PET-OMat-S (machine-learned potential) predicts that Al4 Co3 Rh1 (space group Im-3m, No. 229) (remark: without LO-TO splitting) has a highest zone-center phonon of 392 cm⁻¹.

PET-OMat-S (machine-learned potential) gives ceria (CeO2) (space group I41/amd, No. 141) a volume of 18 Å³ per atom. Measurements on CeO2 (Fm-3m) find a volume of 13.18 Å³/atom (298 K, diffraction).

PBEsol predicts that Ga2 In1 Sb3 (space group Cm, No. 8) (Cm-ordered, unlike-pair fraction 44%) has a formation energy of -0.1 eV per atom.

CHGNet 0.3.0 (machine-learned potential) predicts that C4 Pd1 Pt1 Rb4 (space group C2/m, No. 12) (+3% [010]/[100] shear strain) has an energy relative to the unstrained cell of 0.495 meV/atom and a shear stress of 0.199 GPa.

PBE+D3(BJ) gives bismuth selenide (Bi2Se3) (space group Immm, No. 71) a volume of 27 Å³ per atom. In experiments on Bi2Se3 (R-3m), the volume is 28.38 Å³/atom (diffraction).

PBE predicts that Fe1 Pd3 (space group P4/mmm, No. 123) (remark: not the ground state) has a magnetic moment of 1.0 μB per atom. In experiments on Fe1 Pd3 (Cu3Au type, Pm-3m), the saturation moment per atom is 1 μB (approximate value).

PBE predicts that Hf1 N4 Si2 (space group R3m, No. 160) (ε_biax = -2% in the (11-20) plane) has an electron effective mass of 0.49 electron masses.

PBE gives Al1 Ga3 O6 (space group Cm, No. 8) a formation energy of -2.1 eV per atom.